{"compound": "rhombohedral Ca2CuO2Br", "space_group": "R-3m", "method": "PBEsol", "E_form [eV atom⁻¹]": -2.20}
{"compound": "Al3NAs2", "space_group": "I-4m2", "system": "+1.5% biaxial strain in the (001) plane", "method": "PBEsol", "remark": "without LO-TO splitting", "highest phonon wavenumber at q = 0 (without LO–TO splitting) [cm⁻¹]": 472}
{"compound": "hexagonal CaCu2Ga3", "space_group": "P6/mmm", "method": "r²SCAN+SOC", "average DOS within approximately ±0.2 eV of the Fermi level [states/eV per atom]": 0.244}
{"compound": "tetragonal PtCu2In", "space_group": "P4/mmm", "method": "PBEsol", "c13 [GPa]": 142.1, "c33 [GPa]": 188.6, "c44 [GPa]": 71.73, "directionally averaged bare plasma frequency [eV]": 6.649, "ω_p (basal plane) [eV]": 7.146, "free-carrier plasma energy in the c direction [eV]": 5.520}
{"compound": "orthorhombic CaLaIrCu", "space_group": "Amm2", "method": "HSE06", "average volume per atom [A^3/atom]": 23.8}
{"compound": "trigonal Ni2In3", "space_group": "P-3m1", "system": "+1.6% strain along [11-20], no Poisson relaxation", "method": "MACE-MPA-0 (machine-learned potential)", "remark": "without LO-TO splitting", "highest phonon wavenumber at q = 0 (without LO–TO splitting) [cm⁻¹]": 189}
{"compound": "tetragonal Mg4Ag3Ga", "space_group": "P4/mmm", "method": "SevenNet-l3i5 (machine-learned potential)", "minimum optical phonon frequency ω_min at the Γ point (imaginary modes negative) [cm⁻¹]": 47.59}
{"compound": "Ba2ZrTiN4", "space_group": "P4mm", "method": "LDA", "remark": "doubtful", "average high-frequency dielectric constant": 8.856, "direction-averaged n(0)": 2.976}
{"compound": "A15 Nb3Rh", "method": "vdW-DF3-opt1", "E_form [eV atom⁻¹]": -0.28}
{"compound": "FeAsTe", "space_group": "P21/c", "method": "PBEsol+DMFT", "maximum PM-phase persistent d-shell moment [Bohr magnetons]": 0.075, "largest instantaneous d-electron local moment [Bohr magnetons]": 1.603}
{"compound": "tetragonal TiIrCoGe", "space_group": "I-4m2", "system": "uniaxial strain ε = +1% along [001]", "method": "PBEsol", "ΔE vs. the undeformed cell [meV per atom]": 1.016, "tension-positive uniaxial stress [GPa]": 2.513}
{"compound": "hexagonal CoGe2Al6", "space_group": "P-62m", "method": "r2SCAN", "ab-plane electron-phonon resistivity at room temperature [μΩ-cm]": 24.15, "ρ_ph(300 K) along c [μΩ-cm]": 8.115, "electron-phonon mass enhancement parameter λ": 0.330, "electronic mean free path ℓ at room temperature [nm]": 14.06}
{"compound": "LiGaTe2", "space_group": "P3m1", "method": "HSE03", "theoretical lowest direct band-gap energy E_dir [eV]": 0.835, "measured": "LiGaTe2 (I-42d): band gap 2.41 eV"}
{"compound": "InGaO3", "space_group": "Cmc21", "system": "+1.5% uniaxial strain along [100]", "method": "HSE06+D3(BJ)", "remark": "without LO-TO splitting", "highest phonon wavenumber at q = 0 (without LO–TO splitting) [cm⁻¹]": 734}
{"compound": "trigonal Li2TeF6", "space_group": "P-31m", "method": "LDA", "theoretical E_g [eV]": 4.12}
{"compound": "tetragonal ordered ScW0.5Mo0.5", "space_group": "P4mm", "method": "HSE06", "average DOS within approximately ±0.2 eV of the Fermi level [states/eV per atom]": 0.526, "mean magnitude of the group velocity on the Fermi surface [10⁵ m/s]": 4.324}
{"compound": "tetragonal Mg3BN3", "space_group": "P4/mmm", "system": "+1.6% (001) biaxial strain", "method": "PBEsol", "average volume per atom [A^3/atom]": 11.0, "measured": "unstrained Mg3BN3 (P63/mmc): volume 12.46 Å³/atom (diffraction)"}
{"compound": "YZr2Al", "space_group": "P4/mmm", "method": "rVV10", "minimum optical phonon frequency ω_min at the Γ point (imaginary modes negative) [cm⁻¹]": 139.2}
{"compound": "tetragonal KGaPo2", "space_group": "I4/mcm", "method": "PET-MAD-S 1.6 (machine-learned potential)", "minimum optical phonon frequency ω_min at the Γ point (imaginary modes negative) [cm⁻¹]": 39.21}
{"compound": "tetragonal Ba2TlSbO6", "space_group": "I4/m", "method": "PET-OMAD-S (machine-learned potential)", "minimum optical phonon frequency ω_min at the Γ point (imaginary modes negative) [cm⁻¹]": 28.68}
{"compound": "monoclinic Cs2HgBr3Cl", "space_group": "Cm", "method": "EV93", "average high-frequency dielectric constant": 3.098, "direction-averaged n(0)": 1.760}
{"compound": "CaFeO2", "space_group": "C2/m", "method": "PBEsol+SOC", "net magnetization [Bohr magnetons per atom]": 0.78}
{"compound": "W3NbC2N2", "space_group": "Pmm2", "system": "on the lattice of Ta3NbC2N2", "method": "LAK", "average DOS within approximately ±0.2 eV of the Fermi level [states/eV per atom]": 0.283}
{"compound": "orthorhombic In2SiGeO7", "space_group": "Imma", "method": "DD-RSH-CAM", "theoretical E_g [eV]": 4.65}
{"compound": "trigonal NiCuPb2", "space_group": "P-3m1", "method": "r2SCAN", "average volume per atom [A^3/atom]": 19.6}
{"compound": "Ca2HfZrSb4", "space_group": "P2/m", "method": "HISS", "remark": "without LO-TO splitting", "highest phonon wavenumber at q = 0 (without LO–TO splitting) [cm⁻¹]": 205}
{"compound": "rhombohedral LuH2I", "space_group": "R-3m", "method": "optPBE-vdW", "B_0 [GPa]": 34}
{"compound": "hexagonal MgHf2C", "space_group": "P6_3/mmc", "method": "PBEsol", "B_0 [GPa]": 103}
{"compound": "Sc8Zr2ZnHg", "space_group": "I4/mmm", "system": "-1% uniaxial strain along [110]", "method": "r2SCAN", "minimum optical phonon frequency ω_min at the Γ point (imaginary modes negative) [cm⁻¹]": 60.67}
{"compound": "tetragonal Li2YGaTe4", "space_group": "I-4", "method": "PET-OMat-S (machine-learned potential)", "B_0 [GPa]": 23}
{"compound": "MgZn5CdO7", "space_group": "Cm", "method": "PBEsol", "E_form [eV atom⁻¹]": -1.56}
{"compound": "rhombohedral KNaLiSb", "space_group": "R3m", "method": "PBEsol", "minimum optical phonon frequency ω_min at the Γ point (imaginary modes negative) [cm⁻¹]": 81.80, "directionally averaged lattice thermal conductivity κ_L at room temperature [W/(m K)]": 1.901, "lattice thermal conductivity perpendicular to the c axis at room temperature [W/(m K)]": 2.371, "phonon thermal conductivity along the c-axis at room temperature [W/(m K)]": 0.961, "isotopically pure lattice thermal conductivity κ_pure at room temperature, averaged over x, y and z [W/(m K)]": 1.911}